| formula | symmetry | case | experimental value | theory | average volume per atom [Å3/atom] |
|---|---|---|---|---|---|
| Ta2PdS6 | C2/m | +3% biaxial strain in the (100) plane | unstrained Ta2PdS6 (C2/m): volume 19.25 Å³/atom (diffraction) | r2SCAN+D3(BJ) | 20.2 |